Calculated properties

crystal & space group & system & theory & remark & result & measured \\
\hline
fluorite-type PbO2 & - & pressure: 1.5 GPa & GW (G₀W₀@PBEsol) & - & calculated electronic band gap 0.00 eV & PbO2 (β, P42/mnm) at ambient pressure: optical gap = 1.7 eV \\
Co3RuAl2 & Cm & - & PBEsol & - & ρ_calc 7.836 g cm⁻³; average nearest-neighbor distance ⟨dNN⟩ 2.446 angstrom; a 10.58 angstrom; b-axis lattice constant 2.648 angstrom; c lattice constant 5.131 angstrom; β (conventional cell) 101.9 deg & - \\
VMo2Si2C5 & P3m1 & - & MS2 & - & average DOS within approximately ±0.2 eV of the Fermi level 0.518 states/eV per atom & - \\
C5H5Cl3GaN & P21/c & - & DD-RSH-CAM & - & calculated minimum direct band gap 6.975 eV & - \\
ordered In0.2Ga0.8N & Cm & - & r2SCAN & - & a 10.79 angstrom; b-axis lattice constant 3.247 angstrom; c lattice constant 7.985 angstrom; ρ_calc 6.318 g cm⁻³; average nearest-neighbor distance ⟨dNN⟩ 1.966 angstrom; β (conventional cell) 119.4 deg & - \\
YbCo2Ga2 & I4/mmm & - & PBEsol & doubtful: the average over energy may be far from the value at the Fermi level itself, and can even change the other way & average DOS within approximately ±0.2 eV of the Fermi level 2.077 states/eV per atom & - \\
CuAgF2 & Pmma & - & vdW-DF3-opt2 & - & volume 12.5 Å3/atom & - \\
Rb2LaInO4 & P2/m & cell parameters taken from Rb2LaYO4 & r2SCAN & - & average nearest-neighbor distance ⟨dNN⟩ 2.485 angstrom; mean bond length between the In site and its 6 nearest neighbours 2.323 angstrom & - \\
RbCN & R3m & - & r2SCAN & - & volume 21.7 Å3/atom & - \\
Rb2Si2Se5 & C2/c & - & r2SCAN & - & a 16.07 angstrom; b-axis lattice constant 16.06 angstrom; c lattice constant 9.440 angstrom; ρ_calc 3.501 g cm⁻³; average nearest-neighbor distance ⟨dNN⟩ 2.501 angstrom; β (conventional cell) 104.3 deg & - \\
Te2O3F2 & P-1 & ε_[100] = +3.6%, uniaxial & LDA & - & calculated electronic band gap 3.35 eV & - \\
ordered MgMnS1.5Te0.5 & Cm & parallel spin configuration & LDA+U & - & calculated electronic band gap 0.74 eV & - \\
Ir3Te2 & R32 & - & SCAN & - & average DOS within approximately ±0.2 eV of the Fermi level 0.657 states/eV per atom & - \\
AgBGeS4 & I-4 & - & r2SCAN & - & volume 20.0 Å3/atom & - \\
KLuTe2 & P6_3/mmc & - & MACE-MPA-0 (machine-learned potential) & - & formation energy per atom -1.37 eV/atom & - \\
IrIn2BiO8 & Cmmm & biaxial ε∥ = -1.6%, (001) plane & BEEF-vdW & - & magnetization M 0.15 μ_B/atom & - \\
Y2Sn3Si2 & C2/m & - & PBEsol & - & volume 22.7 Å3/atom & - \\
cubic InN & - & shear strain of +6.75% between the [110] and [001] directions & PBEsol & - & strain energy per atom 17.56 meV per atom; shearing stress (τ) 5.406 GPa & - \\
C6H6In2F2O4 & P-1 & pressure: 2 GPa & HSE06+D3 & - & volume 10.1 Å3/atom & - \\
Zr3GeO8 & I-42m & at 1.5 GPa & GLLB-SC & doubtful & average electron effective mass 1.40 m₀ & - \\
ordered YTa0.5Nb0.5Sn & P-4m2 & - & r2SCAN & - & volume 23.9 Å3/atom & - \\
CuFeO2 & P6_3/mmc & AFM ↑↑↓↓ & AM05+U & doubtful: it relaxed to a cell whose proportions differ from the given one's by over 8% & maximum local spin moment 4.363 μ_B; energy difference E − E(ferromagnetic start) -3.019 meV per Fe atom & CuFeO2 (R-3m): ordered moment = 4.4 μB (for Fe, by neutron diffraction) \\
Sc3O4Br & P4/mmm & - & r2SCAN & - & average electron effective mass 0.99 m₀ & - \\
TaCu2Al & P6_3/mmc & - & RPA@r2SCAN & - & formation energy per atom -0.03 eV/atom & - \\
CaCu2Ga & R-3m & cell parameters taken from CaCu2Al & r2SCAN & - & K0 59 GPa & - \\
Sb2NaTe4 & P3m1 & - & r2SCAN+rVV10 & - & average DOS within approximately ±0.2 eV of the Fermi level 0.448 states/eV per atom & - \\
SrCaAu4Sn4 & P4mm & - & PET-OMat-S (machine-learned potential) & - & formation energy per atom -0.53 eV/atom & - \\
CsCl-type AgMg & - & - & AM05 & - & calculated electronic band gap 0.00 eV & band gap = 0 eV (metallic, no gap) \\
Zr3Cu4SiGe & P-6 & - & r2SCAN-L & - & average DOS within approximately ±0.2 eV of the Fermi level 0.367 states/eV per atom & - \\
wurtzite HgTe & P6_3mc & - & r2SCAN & - & lowest zone-center optical phonon frequency (negative if imaginary) 17.05 cm^-1 & - \\
SrLiSn & P-6m2 & - & MACE-MPA-0 (machine-learned potential) & - & c44 16.75 GPa; isotropic Poisson ratio (VRH) 0.190; longitudinal sound speed in the polycrystalline material 3.655 km/s; aggregate shear-wave velocity VS 2.260 km/s; Debye temperature derived from elastic moduli 242.6 K & - \\
β-O & - & - & LDA & - & volume 14.0 Å3/atom & - \\